yellow InI₃, -3% equibiaxial strain in (001) / r²SCAN+D3(BJ) / volume per atom 43 Å³/atom
Sn3Al (P4/mmm) / PBEsol / volume per atom 24 Å³/atom
WSnO₅ (Pm) / PET-OMat-S (machine-learned potential) / volume per atom 14 Å³/atom
AuPdTi₂ (Pmm2), uniaxially strained by +0.75% along [001] / PET-MAD-S 1.6 (machine-learned potential) / volume per atom 16 Å³/atom
NiAs-type NbS / PBEsol / volume per atom 15 Å³/atom [measured: volume = 15.42 Å³/atom (diffraction)]
K2CoSe2O6 (C2/m) / PBE+U / volume per atom 16 Å³/atom
ordered ZnS₀.₄Se₀.₆ (I4̄m2), +0.5% equibiaxial strain in (100) / Stillinger-Weber (force field) / volume per atom 22 Å³/atom
VCoSi₂ (Pmmm) / PET-OMat-S (machine-learned potential) / volume per atom 12 Å³/atom